Calculated properties

r²SCAN+SOC run on Hf₄Ru₃Zn (P4/mmm) finished: cell volume per atom = 17.0 A^3/atom
r2SCAN run on Ta₆Mo (I4/mmm) finished: cell volume per atom = 17.7 A^3/atom
LDA run on C₄H₆ (C2/m) finished: cell volume per atom = 7.8 A^3/atom
r2SCAN run on HfWO₄ (P4/nmm) finished: cell volume per atom = 10.3 A^3/atom
PBEsol run on Sr₂CaMgCu₄Sb₄ (C2/m), -1% (001) biaxial strain finished: cell volume per atom = 22.5 A^3/atom
PET-OMat-S (machine-learned potential) run on MoWCu₂Rh₂ (Imm2) finished: cell volume per atom = 13.9 A^3/atom
PBEsol run on InGaAs₂ (R3̄m), +1.5% (112̄0) biaxial strain finished: cell volume per atom = 20.9 A^3/atom
PET-OMat-S+D3(BJ) (machine-learned potential) run on C₂HgN₂ (I4̄2d) (remark: doubtful: it relaxed to a cell whose proportions differ from the given one's by over 8%) finished: cell volume per atom = 21.3 A^3/atom; vs lab value: volume 20.64 Å³/atom (diffraction)
rMS-RPBEl run on Cr2Mn3Al (P4/mmm), at 5 GPa finished: cell volume per atom = 11.0 A^3/atom
PBEsol run on Pb₅HgSeTe₅ (P3m1) finished: cell volume per atom = 31.5 A^3/atom
PBEsol run on LiCuGa2Te4 (I-42m) finished: cell volume per atom = 27.7 A^3/atom
PBEsol run on YRu (P6₃/mmc) finished: cell volume per atom = 22.3 A^3/atom
HISS run on SrMg₂Zn₂ (I4/mmm) finished: cell volume per atom = 24.8 A^3/atom
SevenNet-0+D3(BJ) (machine-learned potential) run on Cu₂GaAlS₄ (I4̄), ε_[110] = +3%, uniaxial finished: cell volume per atom = 18.3 A^3/atom
MACE-MPA-0+D3(BJ) (machine-learned potential) run on C₅H₅ClIN (P2₁/m), ε_[001] = -1.5%, uniaxial (remark: doubtful: it relaxed to a cell whose proportions differ from the given one's by over 8%) finished: cell volume per atom = 14.6 A^3/atom; vs lab value: unstrained C5H5ClIN (P21/m): volume 14.63 Å³/atom (295 K, diffraction)
rev-vdW-DF2 run on ScSb₃Se₄TeS (Pm) finished: cell volume per atom = 27.2 A^3/atom